Cd₄Zn₂Al [I4/mmm, tetragonal] by optB86b-vdW => density of states within about 0.2 eV of the Fermi energy 0.369 states/eV per atom
Al₅N₂As₂Sb [R3m, rhombohedral], on the lattice of Ga5N2As2Sb by HLE17 (remark: doubtful) => density of states within about 0.2 eV of the Fermi energy 0.062 states/eV per atom
ZrTiRuN3 [P312] by DFT (r2SCAN) => mean atomic volume 11 Å³ per atom
In₃Al₂As₃Sb₂ [R3m, rhombohedral], +1.5% biaxial strain in the (10-10) plane by MACE-MPA-0 (machine-learned potential) => mean atomic volume 30 Å³ per atom
Zn₅Hg₃S₈ [P3m1, trigonal], on the lattice of Cd5Hg3S8 by WC => calculated bandgap energy 0.3 eV
Ta₃Cr [P4/mmm, tetragonal], on the lattice of Ta3W by PBEsol+SOC => density of states within about 0.2 eV of the Fermi energy 1.434 states/eV per atom, largest local magnetic moment (spin contribution) 0.000 Bohr magnetons
NbCuNi₆ [Cmmm, orthorhombic], at 2 GPa by r2SCAN+SOC => density of states within about 0.2 eV of the Fermi energy 1.023 states/eV per atom
Cu3Ga [Fm-3m] by DFT (r2SCAN) => formation energy per atom -0.1 eV/atom
Ca4Pd4MgZn [C2/m] by HSEsol+SOC => mean atomic volume 22 Å³ per atom
Hf₂Ti₂As [P3̄m1, trigonal] by LAK => formation energy per atom -0.2 eV/atom
Sc₂SbAsO₆ [R3m, rhombohedral], +1.6% biaxial strain in the (10-10) plane, other dimensions held by DFT-PBEsol => strain-induced change in total energy 4.199 meV per atom, average of the two in-plane principal stresses (tension taken as positive) 2.815 GPa
Y₃RuZn₂ [P4/mmm, tetragonal] by hybrid DFT (HSE06) => softest optical mode frequency at q = 0 (negative if unstable) 77.82 cm-1
La₂RuSe [R3̄m, rhombohedral] by DFT (LDA) => density of states within about 0.2 eV of the Fermi energy 0.456 states/eV per atom
Zr3SSe5 [P3m1] by PET-OMat-S+D3(BJ) (machine-learned potential) => mean atomic volume 24 Å³ per atom
Ti₂V [P3̄m1, trigonal] by PET-OMAD-S (machine-learned potential) => elastic modulus C11 121.2 GPa, elastic modulus C12 134.0 GPa, elastic modulus C13 94.79 GPa, elastic modulus C33 150.9 GPa, elastic modulus C44 14.60 GPa
YInSTe [R3m, rhombohedral] by DFT-PBEsol => compression modulus 34 GPa
WSi [P4/nmm, tetragonal] by vdW-DF3-opt2 => calculated bandgap energy 0.0 eV
AuBiOSe [P4/nmm, tetragonal] by r2SCAN+D3(BJ) => softest optical mode frequency at q = 0 (negative if unstable) -88.35 cm-1
VTaCB [P6̄m2, hexagonal] by DFT-PBEsol => formation energy per atom -0.2 eV/atom
1T-HfS2 [P-3m1], +1.5% uniaxial strain along [11-20], other dimensions held by r2SCANh => calculated direct gap E_g,dir 2.768 eV
RbNa₂BiBr₆ [R3, rhombohedral] by PET-MAD-S 1.6 (machine-learned potential) => formation energy per atom -1.6 eV/atom
Rb₂NaCaF₆ [Fm3̄m, cubic] by DFT-PBEsol => mean atomic volume 17 Å³ per atom
MgCdZnSe₃ [Cm, monoclinic] by DFT (r2SCAN) => hole effective mass (harmonic mean over directions) 0.392 mₑ
TaRh3Zn2 [P4/mmm] by DFT-PBEsol (remark: without LO-TO splitting) => highest Γ-point phonon frequency 219 cm-1
Ca₂Bi₂O₇ [C2/m, monoclinic] by DFT-PBEsol => polycrystalline shear modulus in the Voigt-Reuss-Hill approximation 21.32 GPa, polycrystalline Young's modulus (Hill) 58.05 GPa, Poisson's ratio (Hill) 0.361, longitudinal sound velocity v_l (polycrystalline) 4.301 km/s, speed of sound (shear waves, polycrystal) 2.004 km/s
Cs₂Rb₂KNa₃S₄ [Fmm2, orthorhombic] by MACE-MPA-0+D3(BJ) (machine-learned potential) => mean atomic volume 30 Å³ per atom
CdSiP2 [I-42d], +1.5% uniaxial strain along [100] by DD-PBE0 => calculated bandgap energy 1.8 eV; vs experiment: unstrained CdSiP2 (I-42d): band gap 2.2 eV
HfTiSe₄ [P2/m, monoclinic], +2% biaxial strain in the (100) plane, other dimensions held by DFT (LDA) => density of states within about 0.2 eV of the Fermi energy 0.257 states/eV per atom, strain-induced change in total energy 7.269 meV per atom, average of the two in-plane principal stresses (tension taken as positive) 2.754 GPa
Ta₃W [P4/mmm, tetragonal] by DFT-PBEsol => elastic modulus C13 186.5 GPa, elastic modulus C33 327.7 GPa, elastic modulus C44 73.12 GPa, Poisson's ratio (Hill) 0.358, longitudinal sound velocity v_l (polycrystalline) 4.346 km/s, speed of sound (shear waves, polycrystal) 2.046 km/s
Hf₂TiSe₃S₃ [P1, triclinic], at 4.5 GPa by DFT (LDA) => mean atomic volume 19 Å³ per atom
Mo₄WRu [P4/mmm, tetragonal] by hybrid DFT (HSE06) => calculated bandgap energy 0.0 eV
CoAl₃ [P4/mmm, tetragonal] by PET-OMat-S (machine-learned potential) => softest optical mode frequency at q = 0 (negative if unstable) 70.29 cm-1